First-principles data

formula & symmetry & system & theory & result & experimental value \\
\hline
NaScSe$_{2}$ & #156 & in the CuScSe$_{2}$ lattice & r2SCAN meta-GGA & elastic constant C44 -72.99 GPa & - \\
Ti$_{3}$Co$_{4}$Ag & #166 & in the Ti$_{3}$Co$_{4}$Cu lattice & PET-OMat-S (machine-learned potential) & elastic constant C44 49.95 GPa; Poisson's ratio (Hill average) 0.374; longitudinal speed of sound in a polycrystal 5.938 km/s; transverse speed of sound in a polycrystal 2.662 km/s; elastic Debye temperature 385.4 K & - \\
AgNi$_{2}$Sn$_{4}$ & #166 & - & PET-OMat-S (machine-learned potential) & elastic constant C44 33.51 GPa; Poisson's ratio (Hill average) 0.312; longitudinal speed of sound in a polycrystal 3.793 km/s; transverse speed of sound in a polycrystal 1.981 km/s; elastic Debye temperature 241.0 K & - \\
MgY2S3 & P-3m1 & - & PET-OMat-S (machine-learned potential) & elastic constant C44 56.69 GPa; Poisson's ratio (Hill average) 0.279; longitudinal speed of sound in a polycrystal 5.772 km/s; transverse speed of sound in a polycrystal 3.196 km/s; elastic Debye temperature 389.2 K & - \\
Rh$_{2}$CoAgAl$_{4}$ & #166 & - & PET-OMat-S (machine-learned potential) & elastic constant C44 39.46 GPa; Poisson's ratio (Hill average) 0.388; longitudinal speed of sound in a polycrystal 5.312 km/s; transverse speed of sound in a polycrystal 2.274 km/s; elastic Debye temperature 319.1 K & - \\
CdPbSSe & #160 & - & PET-OMAD-S (machine-learned potential) & elastic constant C44 29.84 GPa; Poisson's ratio (Hill average) 0.324; longitudinal speed of sound in a polycrystal 3.578 km/s; transverse speed of sound in a polycrystal 1.825 km/s; elastic Debye temperature 211.5 K & - \\
Ni$_{9}$AlSn$_{2}$ & #123 & - & MACE-MPA-0 (machine-learned potential) & elastic constant C44 105.2 GPa; Poisson's ratio (Hill average) 0.297; longitudinal speed of sound in a polycrystal 5.584 km/s; transverse speed of sound in a polycrystal 3.000 km/s; elastic Debye temperature 431.2 K & - \\
WPd$_{7}$ & #139 & - & PET-MAD-S 1.6 (machine-learned potential) & elastic constant C44 95.61 GPa; Poisson's ratio (Hill average) 0.332; longitudinal speed of sound in a polycrystal 4.726 km/s; transverse speed of sound in a polycrystal 2.368 km/s; elastic Debye temperature 321.1 K & - \\
MnCuNi$_{2}$Al$_{4}$ & #123 & - & MACE-MPA-0 (machine-learned potential) & elastic constant C44 100.3 GPa; Poisson's ratio (Hill average) 0.299; longitudinal speed of sound in a polycrystal 5.935 km/s; transverse speed of sound in a polycrystal 3.178 km/s; elastic Debye temperature 454.5 K & - \\
wurtzite InSb & P63mc & - & PET-OMat-S+D3(BJ) (machine-learned potential) & elastic constant C44 13.54 GPa; Poisson's ratio (Hill average) 0.307; Vickers hardness (empirical estimate) 2.519 GPa; longitudinal speed of sound in a polycrystal 3.274 km/s; transverse speed of sound in a polycrystal 1.728 km/s; elastic Debye temperature 175.6 K & InSb (F-43m): Poisson's ratio 0.298 (isotropic average of measured elastic constants), microindentation hardness 225 kgf/mm², or 2.21 GPa, longitudinal speed of sound 3.8 km/s, transverse speed of sound 1.91 km/s (293 K); InSb (zincblende, F-43m): Debye temperature 200 K (from elastic constants) \\
Na$_{2}$GaBO$_{4}$ & #82 & - & SevenNet-l3i5 (machine-learned potential) & elastic constant C44 72.43 GPa; Poisson's ratio (Hill average) 0.294; longitudinal speed of sound in a polycrystal 6.662 km/s; transverse speed of sound in a polycrystal 3.601 km/s; elastic Debye temperature 538.1 K & - \\
Si4NbC3N2 & R-3m & - & SevenNet-0 (machine-learned potential) & elastic constant C44 12.66 GPa; Poisson's ratio (Hill average) 0.418 & - \\
In$_{2}$B$_{2}$Al$_{3}$P$_{7}$ & #160 & - & GFN1-xTB (tight binding) & elastic constant C44 29.40 GPa; Poisson's ratio (Hill average) 0.340; Vickers hardness (empirical estimate) 4.577 GPa; longitudinal speed of sound in a polycrystal 6.220 km/s; transverse speed of sound in a polycrystal 3.062 km/s; elastic Debye temperature 376.2 K & - \\
layered perovskite K$_{2}$MnF$_{4}$ & - & - & DFT (PBEsol) & elastic constant C44 17.36 GPa; largest spin moment on one atom 4.442 μB; Poisson's ratio (Hill average) 0.313; longitudinal speed of sound in a polycrystal 4.979 km/s; transverse speed of sound in a polycrystal 2.595 km/s; elastic Debye temperature 340.1 K & ordered moment 4.5 μB (tetragonal, for Mn, neutron diffraction) \\
Y$_{2}$Si$_{2}$O$_{7}$ & #227 & - & DFT (PBEsol) & elastic constant C44 137.7 GPa; Poisson's ratio (Hill average) 0.252; longitudinal speed of sound in a polycrystal 9.021 km/s; transverse speed of sound in a polycrystal 5.198 km/s; elastic Debye temperature 795.9 K & Y2Si2O7 (C2/m): Poisson's ratio 0.32 \\
La2Rh4PtBi3 & P-4m2 & - & MACE-MPA-0 (machine-learned potential) & elastic constant C44 22.70 GPa; Poisson's ratio (Hill average) 0.397; longitudinal speed of sound in a polycrystal 3.268 km/s; transverse speed of sound in a polycrystal 1.350 km/s; elastic Debye temperature 161.2 K & - \\
NbTi$_{4}$Mo$_{5}$ & #123 & - & PET-OMat-S (machine-learned potential) & elastic constant C44 1.08 GPa; Poisson's ratio (Hill average) 0.475 & - \\
Ca$_{2}$OsBiO$_{6}$ & #148 & - & DFT (PBEsol) & elastic constant C44 50.80 GPa; largest spin moment on one atom 1.908 μB; Poisson's ratio (Hill average) 0.321; longitudinal speed of sound in a polycrystal 5.338 km/s; transverse speed of sound in a polycrystal 2.738 km/s; elastic Debye temperature 381.9 K & - \\
In$_{4}$GeSb$_{2}$Se & #121 & - & r2SCAN meta-GGA & elastic constant C44 28.39 GPa; Poisson's ratio (Hill average) 0.292; longitudinal speed of sound in a polycrystal 3.680 km/s; transverse speed of sound in a polycrystal 1.996 km/s; elastic Debye temperature 207.8 K & - \\
Hg$_{3}$STe$_{2}$ & #156 & in the Cd$_{3}$STe$_{2}$ lattice & PET-OMAD-S (machine-learned potential) & elastic constant C44 8.93 GPa; Poisson's ratio (Hill average) 0.401; longitudinal speed of sound in a polycrystal 2.781 km/s; transverse speed of sound in a polycrystal 1.131 km/s; elastic Debye temperature 121.5 K & - \\
LaRuOsSi$_{2}$ & #119 & - & PET-OMat-S (machine-learned potential) & elastic constant C44 74.45 GPa; Poisson's ratio (Hill average) 0.253; longitudinal speed of sound in a polycrystal 5.000 km/s; transverse speed of sound in a polycrystal 2.876 km/s; elastic Debye temperature 362.7 K & - \\
Hg$_{2}$Mg$_{3}$S$_{4}$Se & #119 & - & PET-MAD-S 1.6 (machine-learned potential) & elastic constant C44 24.76 GPa; Poisson's ratio (Hill average) 0.360; longitudinal speed of sound in a polycrystal 4.097 km/s; transverse speed of sound in a polycrystal 1.916 km/s; elastic Debye temperature 220.4 K & - \\
Ir$_{2}$Ag$_{3}$ & #166 & - & SevenNet-l3i5 (machine-learned potential) & elastic constant C44 17.43 GPa; Poisson's ratio (Hill average) 0.384; longitudinal speed of sound in a polycrystal 3.774 km/s; transverse speed of sound in a polycrystal 1.638 km/s; elastic Debye temperature 216.5 K & - \\
Ni$_{3}$Cu$_{4}$ & #160 & - & EAM (force field) & elastic constant C44 57.88 GPa; Poisson's ratio (Hill average) 0.289; longitudinal speed of sound in a polycrystal 5.080 km/s; transverse speed of sound in a polycrystal 2.766 km/s; elastic Debye temperature 408.0 K & - \\
Pt4HgCu5 & P4/mmm & - & PET-OMat-S (machine-learned potential) & elastic constant C44 58.26 GPa; Poisson's ratio (Hill average) 0.365; longitudinal speed of sound in a polycrystal 3.813 km/s; transverse speed of sound in a polycrystal 1.756 km/s; elastic Debye temperature 242.4 K & - \\
PbMgSSe & #166 & - & PET-MAD-S 1.6 (machine-learned potential) & elastic constant C44 41.77 GPa; Poisson's ratio (Hill average) 0.262; longitudinal speed of sound in a polycrystal 4.173 km/s; transverse speed of sound in a polycrystal 2.370 km/s; elastic Debye temperature 274.1 K & - \\
Au$_{2}$Pb$_{3}$ & #194 & - & PET-OMat-S (machine-learned potential) & elastic constant C44 11.76 GPa; Poisson's ratio (Hill average) 0.407; longitudinal speed of sound in a polycrystal 2.378 km/s; transverse speed of sound in a polycrystal 0.940 km/s; elastic Debye temperature 104.5 K & - \\
HfPdCuIn & F-43m & - & DFT (PBEsol) & elastic constant C44 79.93 GPa; Poisson's ratio (Hill average) 0.370; longitudinal speed of sound in a polycrystal 4.240 km/s; transverse speed of sound in a polycrystal 1.926 km/s; elastic Debye temperature 254.0 K & - \\
RuCu5Al4 & P3m1 & - & SevenNet-l3i5 (machine-learned potential) & elastic constant C44 36.64 GPa; Poisson's ratio (Hill average) 0.362; longitudinal speed of sound in a polycrystal 5.338 km/s; transverse speed of sound in a polycrystal 2.482 km/s; elastic Debye temperature 348.7 K & - \\
MgSc2Co & P4/mmm & - & PET-OMat-S (machine-learned potential) & elastic constant C44 44.91 GPa; Poisson's ratio (Hill average) 0.265; longitudinal speed of sound in a polycrystal 5.427 km/s; transverse speed of sound in a polycrystal 3.068 km/s; elastic Debye temperature 376.7 K & - \\
MgPdRuGe2 & I-4m2 & - & MACE-MPA-0 (machine-learned potential) & elastic constant C44 1.33 GPa; Poisson's ratio (Hill average) 0.460 & - \\
W$_{2}$Zr$_{3}$N$_{5}$ & #187 & - & PET-OMat-S (machine-learned potential) & elastic constant C44 145.3 GPa; Poisson's ratio (Hill average) 0.241; longitudinal speed of sound in a polycrystal 6.939 km/s; transverse speed of sound in a polycrystal 4.051 km/s; elastic Debye temperature 593.5 K & - \\